Calculated properties

Formula & Space group & Case & Functional & Remark & Calculated bandgap energy [eV] & measured \\
\hline
Y$_{0.75}$Ga$_{1.25}$O$_3$ & C2/m & substitutionally disordered alloy & HSE06 & The cell didn't keep the structure that is given, since its atoms moved up to 1.2 Å from their sites, so its values are those of a distorted form & 4.0 & undoped Ga1.25Y0.75O3 (Ia-3d): optical gap = 5.93 eV (8 K, host exciton peak) \\